Calculated properties

## CoNi in Pmma, under 5 GPa pressure
HSE results
DOS near E_F (about ±0.2 eV): 0.398 states/eV per atom
spin polarisation of the electronic states near the Fermi level: -50.49 %
largest local magnetic moment (spin contribution): 2.151 Bohr magnetons
measured: CoNi (alloy, Fm-3m) at ambient pressure: ordered moment = 1.8 μB (for Co, neutron diffuse scattering)

## CrIr2Co in Pmmn
GGA-PBEsol results
DOS near E_F (about ±0.2 eV): 0.935 states/eV per atom

## Mg2TaO3 in P-3m1
GGA-PBEsol results
DOS near E_F (about ±0.2 eV): 0.147 states/eV per atom
shear modulus (VRH average): 120.6 GPa
isotropic Young's modulus in the Voigt–Reuss–Hill (VRH) scheme: 303.0 GPa
elastic stiffness coefficient c11: 369.2 GPa
elastic stiffness coefficient c12: 175.3 GPa
elastic stiffness coefficient c13: 90.75 GPa

## ordered In₀.₅Al₀.₅Sb in Cm, at the lattice parameters of GaAlSb₂
GGA-PBEsol results
DOS near E_F (about ±0.2 eV): 0.387 states/eV per atom
mean magnitude of the group velocity on the Fermi surface: 9.913 10⁵ m/s

## Co₂La₂Mg in Cmmm, uniaxial [001] strain of +2.4%, laterally clamped
r²SCAN results
DOS near E_F (about ±0.2 eV): 0.725 states/eV per atom
spin polarisation of the electronic states near the Fermi level: -21.81 %
largest local magnetic moment (spin contribution): 1.378 Bohr magnetons

## Al₂RhRu₂Ta in P4mm
r2SCAN+rVV10 results
DOS near E_F (about ±0.2 eV): 0.426 states/eV per atom

## rock-salt indium(III) arsenide in Fm3̄m
GGA-PBEsol results
DOS near E_F (about ±0.2 eV): 0.559 states/eV per atom
mean magnitude of the group velocity on the Fermi surface: 8.692 10⁵ m/s

## AlFeOsTi in F4̄3m, biaxially strained by +1.2% in the (001) plane
OFR2 results
DOS near E_F (about ±0.2 eV): 0.781 states/eV per atom
mean magnitude of the group velocity on the Fermi surface: 2.580 10⁵ m/s
spin polarisation of the electronic states near the Fermi level: -67.70 %
largest local magnetic moment (spin contribution): 0.988 Bohr magnetons
strain energy: 3.685 meV/atom
avg. in-plane stress (+ = tension): 3.990 GPa

## MoN₃WZr in Imm2, at the lattice parameters of ZrMoCrN₃
N12 results
DOS near E_F (about ±0.2 eV): 0.490 states/eV per atom

## cobalt monogermanide (CoGe) in P6₃/mmc, initially P63/mmc
DFT-LDA results
DOS near E_F (about ±0.2 eV): 0.566 states/eV per atom
mean magnitude of the group velocity on the Fermi surface: 4.861 10⁵ m/s

## CoCu₂ in P3̄m1
DFT-LDA results
DOS near E_F (about ±0.2 eV): 0.820 states/eV per atom
mean magnitude of the group velocity on the Fermi surface: 3.828 10⁵ m/s
spin polarisation of the electronic states near the Fermi level: -58.61 %
largest local magnetic moment (spin contribution): 1.594 Bohr magnetons

## Au₃Sn in Fm3̄m
GGA-PBEsol results
DOS near E_F (about ±0.2 eV): 0.206 states/eV per atom
elastic stiffness coefficient c11: 115.3 GPa
elastic stiffness coefficient c12: 127.8 GPa
elastic stiffness coefficient c44: 23.57 GPa